| compound | space group | system | functional | remark | result | measured |
|---|---|---|---|---|---|---|
| eta-Mn3N2 | I4/mmm | (110) surface | DFT-r2SCAN | - | work function 3.5 eV | - |
| Sc3Hf5N8 | R-3m | (01-12) face | DFT-PBEsol | - | surface energy 1.6 J/m2 | - |
| m-zirconium(IV) oxide | - | - | QSGW | - | calculated band gap 6.7 eV | band gap 5.83 eV (monoclinic, direct) |
| Ca3Zn3Ga2 | Cmcm | - | DFT-r2SCAN | - | volume 22 Å³/atom | - |
| Mg2NbN3 | Cc | - | DFT-HSE06 | - | net magnetic moment 0.0 μB/atom | - |
| CaMg7Zn16As16 | C2/m | - | r²SCANh | - | density 5.30 g/cm³; energy above competing phases 4 meV/atom | - |
| ZrCu7Al5 | Imm2 | - | DFT-r2SCAN | - | volume 14 Å³/atom | - |
| Ba2Rh2In | C2/c | (1 1 -1) face | DFT-r2SCAN | on (11−1), with the saddle 0.85 eV below the gas | barrier to splitting gaseous H2O in r2SCAN 0.00 eV | - |
| ScAl2CON | R-3m | (0001) face | DFT-r2SCAN | may be polar | surface energy 2.4 J/m2 | - |
| ordered ZnTe0.8Se0.2 | Imm2 | (0 1 0) face | r²SCAN+rVV10 | - | surface energy 0.4 J/m2 | - |
| ordered AgGa0.5Al0.5O2 | P-3m1 | - | r²SCAN+rVV10 | - | net magnetic moment 0.0 μB/atom | - |
| Cu2AuInBi2 | Cmcm | - | r²SCAN+rVV10 | - | density 10.98 g/cm³; energy above competing phases 127 meV/atom; cohesive energy 3.26 eV/atom; states at Fermi level 0.27 per eV per atom | - |
| SrMg2As2 | P-3m1 | - | an optimally tuned hybrid with spin-orbit coupling | - | calculated band gap 2.2 eV | - |
| α-Ga2O3 | R-3c | - | r²SCAN+U | - | formation energy -2.2 eV/atom | Ga2O3 (C2/m): formation enthalpy -255.8 kcal/mol (298 K, combustion) |
| arsenic monosulfide | C2/c | (1 0 -1) face | DFT-r2SCAN | - | surface energy 0.1 J/m2 | - |
| ordered Mg0.25Hg0.25Zn0.5S | I-4 | - | the study of doping limits (r²SCAN, against HSE06's band edges) | - | p-type doping limit above the valence-band top 0.11 eV; n-type doping limit below the conduction-band bottom 0.20 eV; higher doping limit 0.20 eV | - |
| Hf2AsTe2 | R-3m | - | DFT-PBEsol | - | shear modulus 28 GPa; Young's modulus 68 GPa | - |
| Sr3Cu2Ga3 | C2/m | (0 0 1) face | DFT-r2SCAN | - | adsorption energy of whole H2O in r2SCAN -0.85 eV | - |
| Fe2CoB2 | P4/mbm | - | DFT-r2SCAN | - | volume 9 Å³/atom | - |
| HgCd3Se4 | Pmn21 | - | DFT-HSE06 | - | calculated least direct gap 1.14 eV; calculated band gap with spin-orbit coupling 1.01 eV | - |
| InGa2N3 | Cmc21 | (110) surface, slab: large | the study of adsorption in HSE06 (starting from r²SCAN's structures) | - | adsorption energy of CO by HSE06 -0.80 eV | - |
| KCaPt6B2 | P6/mmm | - | r²SCAN+rVV10 | - | net magnetic moment 0.0 μB/atom | - |
| ErVO4 | I41/a | interstitial Cu | r²SCAN, against HSE06's band edges | 4f levels left out | defect's donor level, below the conduction-band bottom 0.86 eV; defect's deepest level, from the nearer band edge 1.95 eV | - |
| Nb6IrGa | Pm-3 | (111) surface | DFT-r2SCAN | - | surface energy 2.4 J/m2 | - |
| Cd2GeSiP4 | I-4 | - | DFT-r2SCAN | - | formation energy -0.2 eV/atom | - |
| Tl2HgCl8 | C2/m | - | r²SCAN+rVV10 | - | formation energy -0.9 eV/atom | - |
| CrSeI | Pmmn | - | r²SCAN+rVV10 | the magnetic order is undecided | largest atomic moment 2.94 μB; magnetisation 0.43 T; lead of parallel spins over the best other order 0.0 meV per magnetic atom | - |
| cubic K2Sn2O3 | - | - | DFT-r2SCAN | - | volume 21 Å³/atom | K2Sn2O3 (R-3m): volume 21.28 Å³/atom (diffraction) |
| MgCu4Sn | F-43m | (311) surface | DFT-r2SCAN | - | surface energy 1.4 J/m2 | - |
| ordered GeTe0.75Se0.25 | P2/c | (0 1 0) face | band alignment in G0W0 (on r²SCAN's bands) | about 0.4 eV less on a face of like energy; the crystal distorts in a learned potential | ionisation energy by G0W0 4.95 eV; electron affinity by G0W0 4.43 eV; margin for making oxygen at pH 7 by G0W0 -0.30 eV | - |
| ordered MgTe0.2Se0.8 | I-4m2 | - | DFT-HSE06 | - | calculated least direct gap 2.96 eV; calculated band gap with spin-orbit coupling 2.69 eV | - |
| ordered Mg0.8Cd0.2Te | I-4 | (1 2 0) face, slab: large | the study of adsorption in HSE06 (starting from r²SCAN+rVV10's structures) | - | adsorption energy of CO by HSE06 -0.37 eV | - |